r2SCAN+D3(BJ)-ATM gives pentaniobium trisilicide (Nb5Si3) [I4/mcm, #140] (at p = 8 GPa) a mean atomic volume of 15 Å^3/atom. In experiments on Nb5Si3 (I4/mcm) at ambient pressure, the volume is 15.91 Å³/atom (diffraction).
DFT (PBEsol) predicts that Fr3RbK2Bi2 [P3m1] has a mean atomic volume of 52 Å^3/atom.
r2SCAN meta-GGA predicts that HgGa4As4S [R3m, #160] (+1.2% (10-10) biaxial strain) has a mean atomic volume of 24 Å^3/atom.
DFT (PBEsol) predicts that SrMoS3 [Pm-3m, #221] has a mean atomic volume of 21 Å^3/atom.